* rhombohedral lanthanum gallium oxide: r2SCAN calculated Eg^dir 4.627 eV; vs experiment: LaGaO3 (orthorhombic perovskite, Pnma): band gap = 4.4 eV
* BiO6Sr2Ta [R-3]: PBE0@PBE calculated Eg^dir 4.248 eV
* MgO4Zn3 [P3m1]: PBEsol calculated Eg^dir 1.052 eV; vs experiment: Mg0.25Zn0.75O (alloy, wurtzite, P63mc): band gap = 3.8 eV (film, 300 K, optical absorption)
* PbCl2, sheet, +3% biaxial strain in its plane: HSE06 calculated Eg^dir 4.805 eV
* PbZrO3 [Pnma]: PBE calculated Eg^dir 2.705 eV
* Al3AsIn2P4 [R3m]: B3LYP calculated Eg^dir 2.774 eV
* NaNO2 [Imm2], +1.6% uniaxial strain along [010]: PBEsol calculated Eg^dir 2.579 eV; vs experiment: unstrained NaNO2 (Imm2): optical gap = 3.14 eV (293.15 K, optical absorption edge)
* hexagonal boron nitride: HSEsol calculated Eg^dir 4.810 eV; vs experiment: BN (hexagonal (layered), P63/mmc): smallest direct gap = 6.42 eV (film, 300 K, photocurrent excitation spectroscopy)
* HfSe2 [P42/nmc], at 1.5 GPa: revPBE calculated Eg^dir 0.296 eV; vs experiment: HfSe2 (1T, P-3m1) at ambient pressure: smallest direct gap = 2.02 eV (reflectivity)
* cubic Ba2BiTaO6 [Fm-3m], +1.6% biaxial strain in the (001) plane: HSE06 calculated Eg^dir 3.781 eV; vs experiment: Ba2BiTaO6 (R-3): band gap = 3.2 eV (film, 40 nm, optical absorption)
* AuInAsCl [R3m]: HSE06 calculated Eg^dir 0.921 eV
* ReO3-type tungstia, +1% biaxial strain parallel to (110): PBE0@PBE calculated Eg^dir 3.723 eV; vs experiment: unstrained WO3 (P21/c): smallest direct gap = 3.5 eV (direct optical gap, photoelectrochemical)
* ScTaO4 (scandium orthotantalate) [P-4m2]: LDA calculated Eg^dir 2.887 eV
* AlAs3Ga2 [I-4m2]: PBE0@PBE calculated Eg^dir 1.925 eV
* LaLuO8Ta2 [C2]: PBE calculated Eg^dir 4.172 eV
* LaAlO3 (lanthanum aluminium oxide) [I4/mcm]: PW91 calculated Eg^dir 3.666 eV; vs experiment: LaAlO3 (R-3c): band gap = 5.6 eV (single crystal, optical measurement)